Computed values

Within CHGNet 0.3.0 (machine-learned potential), cubic barium difluoride is found to have a volume of 20.6 Å³/atom. In the lab, BaF2 (Fm-3m) shows a volume of 19.86 Å³/atom (diffraction).

rhombohedral CuAlTi2O6 [R3, no. 146] (-2.25% isotropic strain within the (0001) plane) was studied in r2SCAN meta-GGA, where its volume equals 9.5 Å³/atom.

Within PET-OMAD-S (machine-learned potential), orthorhombic Hf2ZrTi2N5 [Imm2, no. 44] (+2% isotropic strain within the (001) plane) is found to have a volume of 11.0 Å³/atom.

Within GGA-PBE, PdAu4Cu3Sn4 [C2/m] (+1.6% uniaxial strain along [010]) is found to have a volume of 19.0 Å³/atom.